Calculated properties

crystal	symmetry	case	experiment	functional	remark	result
Sr2YFe3O9	P-3m1	-	-	HSE12s	-	calculated band gap 0.00 eV
zinc-blende CdS	F-43m	+1.5% shear strain between [110] and [001]	unstrained CdS (wurtzite, P63mc): hole mass 0.8 m_e	r2SCAN+D4	-	hole mass (harmonic mean over directions) 0.351 m_e; energy relative to the unstrained cell 0.444 meV/atom; shear stress 0.382 GPa
La₂Rh₃Cd	R-3m, rhombohedral	fixed La₂Rh₃Zn cell	-	r²SCAN	-	bulk modulus 148 GPa
Co₂NiSn	P4/mmm, tetragonal	fixed Pd₂NiSn cell	-	GGA-PBEsol	-	lowest optical phonon at the zone centre (negative if imaginary) -44.13 cm⁻¹
C₅H₆N₂O₅	P-1, triclinic	-	-	rVV10	-	hole mass (harmonic mean over directions) 2.186 m_e
Co7Pd	P-6m2	+1% biaxial strain in the (10-10) plane	-	LDA	-	density of states within about 0.2 eV of the Fermi level 0.880 states/eV per atom; spin polarisation near the Fermi level -62.80 %; largest spin moment on one atom 1.623 μB
Si5Se7	C2/m	-	-	GGA-PBEsol	-	mean distance from the Si site to its first shell of neighbours 2.707 Å
C₁₄H₂₄N₂NiO₁₅P₄	C2/c, monoclinic	+2% (001) biaxial strain	-	N12-SX	-	net moment 0.03 μB per atom
PbCdTe₂	Amm2, orthorhombic	-	-	MS-PBEl	doubtful: it includes the strain energy of another functional's geometry	energy of formation -0.22 eV per atom
Sc₆Zn₅Si	Cmmm, orthorhombic	-	-	r²SCAN	-	density 4.724 g/cm³; mean distance to the nearest neighbour 2.826 Å; lattice constant a 4.692 Å; lattice constant b 14.13 Å; lattice constant c 6.624 Å; mean distance from the Si site to its 14 nearest neighbours 3.082 Å
MgPbZn₂Se₂S₂	Cm, monoclinic	-	-	GGA-PBEsol	-	density 5.363 g/cm³; mean distance to the nearest neighbour 2.424 Å; lattice constant a 13.74 Å; lattice constant b 3.887 Å; lattice constant c 6.878 Å; β of the conventional cell 100.0 °
Fe2CoGe	F-43m	-1% biaxial strain in the (110) plane	-	MACE-MPA-0 (machine-learned potential)	-	energy relative to the unstrained cell 2.872 meV/atom; mean in-plane stress, positive in tension -3.971 GPa
C₂H₈ClN₅O	P-1, triclinic	uniaxial strain ε = -4.5% along [001]	-	r2SCAN+D3(BJ)	doubtful	mean electron mass 4.04 electron masses
CoFe₆Ni₇	P4/mmm, tetragonal	-	-	GGA-PBEsol	-	density of states within about 0.4 eV of the Fermi level 0.890 states/eV per atom; spin polarisation near the Fermi level -33.68 %; largest spin moment on one atom 2.517 μB
Ti₂ZnN	P6₃/mmc, hexagonal	applied [0001]–[11-20] shear of +2.25%	-	r²SCAN	-	mean distance to the nearest neighbour 2.243 Å; shortest distance from Zn to its first shell of neighbours 2.771 Å; longest distance from Zn to its first shell of neighbours 3.009 Å
P2S3	P21/c	-	-	rev-vdW-DF2	-	hole mass (harmonic mean over directions) 1.203 m_e
CoPt	R-3m, rhombohedral	pressure: 9 GPa	CoPt (P4/mmm) at ambient pressure: net moment 1.2 μB/atom	vdW-DF2	-	net moment 1.03 μB per atom
Nb3VTe8	P-6m2	-	-	r2SCAN+D3(BJ)	-	volume 26.7 Å³ per atom
LaRh₂O₆	P-31m, trigonal	-2.4% (10-10) biaxial strain	-	r²SCAN	-	calculated band gap 0.00 eV
Pd₅Ni₂Si₂Ge₂	P3m1, trigonal	-	-	LDA	-	energy of formation -0.39 eV per atom
VFeCoAg	Pmmm, orthorhombic	-	-	r²SCAN	doubtful: it relaxed to a cell whose proportions differ from the given one's by over 8%	volume 13.6 Å³ per atom
Co₆IrPt	P4/mmm, tetragonal	-	-	r²SCAN	-	energy of formation -0.05 eV per atom
Ir₇Sn	Fm-3m, cubic	uniaxial strain ε = +2.4% along [110]	-	MVS	-	calculated band gap 0.00 eV
Pu₂O₂S	P-3m1, trigonal	under uniaxial strain of +2.4% in the [0001] direction, other dimensions fixed	-	MACE-MPA-0 (machine-learned potential)	without LO-TO splitting	top optical phonon 343 cm⁻¹
GaP	R-3m, rhombohedral	applied [11-20]–[1-100] shear of +4.5%	unstrained GaP (phase not stated): band gap 2.34 eV (1.6 K, donor-acceptor pair luminescence)	PBE0@PBE	-	calculated band gap 1.81 eV
Hf₂Pb	I4/mcm, tetragonal	-	-	LDA	doubtful	density of states within about 0.2 eV of the Fermi level 0.387 states/eV per atom
Ti₃TaSn₂	P-3m1, trigonal	-	-	GGA-PBEsol	-	density of states within about 0.2 eV of the Fermi level 0.750 states/eV per atom; shear modulus (Hill average) 56.06 GPa; Young's modulus (Hill average) 148.2 GPa; elastic constant C11 220.4 GPa; elastic constant C12 115.1 GPa; elastic constant C13 82.57 GPa
IrCu4Al7	Cmm2	at 16 GPa	-	GGA-PBEsol	-	calculated band gap 0.00 eV
In2Al5As4P3	R3m	-	-	LDA	-	calculated band gap 0.77 eV
AgPtCuAl₅	P4mm, tetragonal	uniaxial strain ε = -1.5% along [001]	-	WC	-	density of states within about 0.2 eV of the Fermi level 0.301 states/eV per atom
Fe₆Co₂MnNi	I4mm, tetragonal	ordered I4mm structure with 57% unlike-atom pairs	-	GGA-PBEsol	-	net moment 1.98 μB per atom
SrY2S4	P2/m	-	-	WC	-	volume 26.2 Å³ per atom